Simulation summary

BaRh2GeAs [Fmm2] was studied in r²SCAN (remark: doubtful: two programs disagree under PBEsol), where its c-axis lattice parameter equals 12.91 angstrom.
Within PBEsol, NaBiF6 (sodium hexafluorobismuthate) [P312, trigonal] is found to have a c-axis lattice parameter of 5.221 angstrom, a crystallographic density Dx of 4.410 g/cm³ and a mean NN distance of 2.053 angstrom.
Measurements on unstrained CoF6Pt (LiSbF6 type, R-3) find a density of 6.09 g/cm³ (powder). Measurements on unstrained CoF6Pt (R-3) find a = 5, c = 13.81 Å. CoF6Pt [R-3, rhombohedral] (biaxial ε∥ = +0.8%, (10-10) plane) was studied in HSE06, where its c-axis lattice parameter equals 13.74 angstrom, its crystallographic density Dx equals 5.813 g/cm³, its mean NN distance equals 1.948 angstrom, its minimum first-shell distance around Co equals 2.037 angstrom, its distance from Co to its farthest first-shell neighbor equals 2.043 angstrom and its perpendicular strain ε⊥ along the (10-10) normal equals -0.648 %.
Experiment gives unstrained CaMoO4 (scheelite, I41/a) a = 5.226, c = 11.43 Å (298 K, X-ray diffraction) and a density of 4.256 g/cm³ (298 K, X-ray diffraction). Within r²SCAN, scheelite-type calcium molybdate (biaxial ε∥ = +3%, (110) plane) is found to have a c-axis lattice parameter of 11.72 angstrom, a crystallographic density Dx of 4.113 g/cm³, a mean NN distance of 1.886 angstrom, a minimum first-shell distance around Mo of 1.774 angstrom, a distance from Mo to its farthest first-shell neighbor of 1.784 angstrom and a perpendicular strain ε⊥ along the (110) normal of -2.051 %.
Within HSE06, LiNa2S4Ta [P-42m, tetragonal] (ε_[100] = -2%, uniaxial) is found to have a c-axis lattice parameter of 6.119 angstrom, a crystallographic density Dx of 2.099 g/cm³, a mean NN distance of 2.441 angstrom, a minimum first-shell distance around Li of 2.500 angstrom, a distance from Li to its farthest first-shell neighbor of 2.500 angstrom and a mean strain normal to the load axis of 0.149 %.
Within r²SCAN, Ni2Si2Yb [I4/mmm, tetragonal] (biaxial ε∥ = -1.5%, (100) plane) is found to have a c-axis lattice parameter of 9.413 angstrom, a crystallographic density Dx of 7.998 g/cm³, a mean NN distance of 2.408 angstrom, a minimum first-shell distance around Yb of 3.015 angstrom, a distance from Yb to its farthest first-shell neighbor of 3.090 angstrom and a perpendicular strain ε⊥ along the (100) normal of 1.171 %.
Within r²SCAN+D3(BJ), InH3 (indium trihydride) [Immm, orthorhombic] (remark: doubtful) is found to have a c-axis lattice parameter of 8.251 angstrom.